DFT results

[GW (G₀W₀@r2SCAN)] orthorhombic NaK2BP2 in No. 71, start: r²SCAN: theoretical Eg = 2.51 eV
[r2SCAN] YbCd2P2 in P-3m1: ρ_calc = 7.00 g/cm^3, formation energy ΔEcp relative to the most competing phases = -56 meV atom⁻¹, cohesive energy per atom = 2.91 eV/atom
[r2SCAN] hexagonal Ni5Pr in No. 191: cell volume per atom = 13.8 Å3/atom [expt.: volume 14.12 Å³/atom (diffraction)]
[r2SCAN+rVV10] monoclinic Th3B2C3 in No. 10: largest principal value of the plasma frequency tensor = 4.33 eV, difference between the maximum and minimum plasma frequencies = 2.20 eV
[phonons alone in r2SCAN, at 300 K] tetragonal ordered Zr0.5Ti1.5As in No. 139: mean free path of conduction electrons at room temperature with the r2SCAN meta-GGA = 7.2 nm
[HSE06] cubic NbRa2TlO6 in No. 225: theoretical Eg = 3.50 eV
[r2SCAN+rVV10] Sn5S2Br6 in C2/m: electron DOS mass = 0.87 m₀, effective electron mass mn* in the direction of lowest mass = 0.25 m₀, heaviest principal electron mass = 28.17 m₀, interband spacing to the next-higher band at the electron band edge = 0.75 eV, hole density-of-states effective mass = 3.09 m₀, hole effective mass in the lightest direction = 0.55 m₀
[r2SCAN+rVV10] tetragonal SnCdTl2Te4 in No. 121: low-frequency dielectric constant = 28.3
[r2SCAN] rhombohedral La2SF4 in No. 166: maximum Brillouin figure of merit n⁷p²/(ρv) = 46.7 10⁻⁹ m² s/kg, pressure coefficient of the mean refractive index = 1.97 10⁻³ per GPa, maximum stress-optic constant C = 8.9 per TPa, maximum M2 (longitudinal acoustic mode) = 1.65 10⁻¹⁵ s³/kg
[r2SCAN] rhombohedral CsBiF6 (caesium hexafluorobismuthate) in No. 148: ε∞ = 2.22, lowest zone-center optical phonon frequency = 64 cm-1, highest phonon frequency at Γ with the non-analytical term correction = 575 cm-1
[r2SCAN] triclinic RbB2F7 in No. 1: ρ_calc = 2.67 g/cm^3, cohesive energy per atom = 5.08 eV/atom
[r2SCAN] monoclinic Rh3Ru3Ge8 in No. 5: root mean square Fermi velocity = 2.38 10⁵ m/s
[r2SCAN] NaCdF3 in Cmcm: ε∞ = 2.24, lowest zone-center optical phonon frequency = 29 cm-1, highest phonon frequency at Γ with the non-analytical term correction = 453 cm-1
[r2SCAN] orthorhombic ZrScSi4 in No. 38: flat-surface absorptance averaged over the solar spectrum = 44 %, −ε1/ε2 at 633 nm = 0.00, reflectance (633 nm) = 55 %, light transmittance τv of a layer of thickness 10 nm under daylight illumination = 19 %, reflectivity difference ΔR between polarisations at λ = 633 nm = 2 points, average interband ε2 from 800 to 2500 nm = 29.1
[the learned potential PET-MAD, at its own relaxed structure and not DFT's] hexagonal Th3Si3B2H in No. 189: equilibrium volume predicted by a machine-learned interatomic potential = 17.35 Å3/atom, ML-potential energy of formation for structures optimised with the same potential = -0.611 eV/atom, MLIP energy above competing phases (MLIP-relaxed structures) = 104 meV atom⁻¹
[vdW-DF3-opt2] trigonal Zr4PSBr4 in No. 164: cell volume per atom = 23.0 Å3/atom